First-principles data

WSiC₂ (No. 186) was studied in GGA-PBEsol, where its lattice parameter a equals 3.084 angstrom and its cell length c equals 11.22 angstrom.

the In₂BAs₃ (112̄0) surface (No. 156) (6.0 Å film) was studied in GGA-PBEsol, where its VBM depth below vacuum equals 4.6 eV.

Substitutional S on the Se site (SSe) (5-fold site) in wilkmanite (trinickel tetraselenide) (6.25% S) was studied in r²SCAN, where its DOS within ~0.4 eV of EF equals 0.611 states/eV per atom.

Within GGA-PBE, a neutral O interstitial defect (Oᵢ) in InGa₂Al₃As₆ (No. 1) (24-atom cell) is found to have a maximum host-atom displacement of 0.473 angstrom.

Within r²SCAN, ordered Si₀.₅Ge₀.₅ (No. 186) is found to have a lattice parameter a of 3.915 angstrom, a cell length c of 12.86 angstrom, a theoretical density of 3.918 g/cm3, a mean nearest-neighbour (NN) spacing of 2.394 angstrom and a closest contact distance among atoms other than hydrogen of 2.382 angstrom.

A neutral Si vacancy defect (VSi) (next to 4 N) in BaSi₆N₈O (No. 44) (32-atom cell) was studied in GGA-PBEsol, where its total spin magnetic moment of the cell equals 4 μ_B.

A sheet of WMoTe4 (Cm) (1 layer) was studied in GLLB-SC, where its hole effective mass mh* harmonically averaged over directions equals 0.534 m_0.

Within GGA-PBE, the (110) surface of CoNiSi2 (Pmm2) (6.6 Å film) is found to have a surface energy of 1.3 J/m^2.

A two-dimensional structure of rhombohedral germanium monoselenide (3 layers) was studied in GGA-PBE, where its calculated Eg equals 0.0 eV. Experiment gives GeSe (Pnma) a band gap of 1.26 eV (nanostructure, 4 layers, diffuse reflectance).

Ag₃O₄ (silver(II,III) oxide) (No. 14) was studied in GGA-PBEsol (remark: doubtful), where its DOS within ~0.4 eV of EF equals 0.411 states/eV per atom.

Within MACE-MPA-0 (machine-learned potential), Ag₆AlIn₅O₁₂ (No. 162) is found to have a Hill shear modulus of 36.37 GPa, a VRH Young's modulus of 98.09 GPa, a highest Gamma-point phonon wavenumber of the calculated cell of 583.3 cm-1, an E_mix (ref. AgInO₂ and AgAlO₂, both P63/mmc) of 19.07 meV per atom, a polycrystalline Poisson's ratio ν (Hill average) of 0.348 and a longitudinal wave velocity of the polycrystalline aggregate of 4.809 km/s.

Within DFT-LDA, a two-dimensional structure of 1T-niobium diselenide (3 layers) is found to have a vacuum work function of 5.3 eV. As measured, NbSe2 (P63/mmc) has a work function of 5.9 eV.

Within GGA-PBEsol, In₈PN₃As₄ (No. 160) is found to have a DOS within ~0.4 eV of EF of 0.176 states/eV per atom and an E_mix (ref. In₂PAs and In₂NAs, both R3m) of 17.38 meV per atom.

Within r²SCAN, CuPt-ordered InGaP2 (R3m) is found to have a bulk modulus K of 75 GPa.

ZrVS₈ (No. 89) was studied in GGA-PBEsol, where its E_form equals -0.7 eV per atom.

Ti₂NbVO₈ (No. 35) was studied in GGA-PBEsol, where its E_form equals -2.9 eV per atom.

Within DFT-LDA, eta2-AlCu is found to have a DOS within ~0.4 eV of EF of 0.191 states/eV per atom.

Within vdW-DF-cx, the orthorhombic nickel germanide (010) surface (3.5 Å film) is found to have a DOS within ~0.2 eV of EF of 0.648 states/eV per atom.

ThRh₂ (No. 194) was studied in GGA-PBEsol, where its DOS within ~0.2 eV of EF equals 0.262 states/eV per atom.

the SrMg₂Bi₂ (112̄0) surface (No. 164) (7.3 Å film) was studied in HSE06@PBE, where its VBM depth below vacuum equals 4.4 eV.

InGaAlSb₃ (No. 156) was studied in mBJ, where its calculated largest spacing between adjacent energy levels near the Fermi level equals 0.470 eV and its calculated HOMO-LUMO gap equals 0.470 eV.

Within GGA-PBEsol, the ordered Ga₀.₈Al₀.₂P₀.₄As₀.₆ (112̄0) surface (No. 160) (7.9 Å film) is found to have a mean nearest-neighbour (NN) spacing of 2.377 angstrom, a geometric slab thickness excluding atomic radii of 6.591 angstrom and a minimum interatomic distance of 2.324 angstrom.

ordered Mg₀.₇₅Zn₀.₂₅Se (No. 8) was studied in r²SCAN, where its average bond length from Se to its 4 closest atoms equals 2.544 angstrom.

Within r²SCAN, HgIn2Te4 (I-42m) is found to have a lattice parameter a of 6.269 angstrom, a cell length c of 12.83 angstrom, a theoretical density of 6.195 g/cm3, a mean nearest-neighbour (NN) spacing of 2.828 angstrom and an average bond length from In to its 4 closest atoms of 2.823 angstrom. As measured, HgIn2Te4 (I-42m) has a = 6.186, c = 12.37 Å (defect stannite). As measured, HgIn2Te4 (defect chalcopyrite (uncertain), I-4) has a density of 6.3 g/cm³.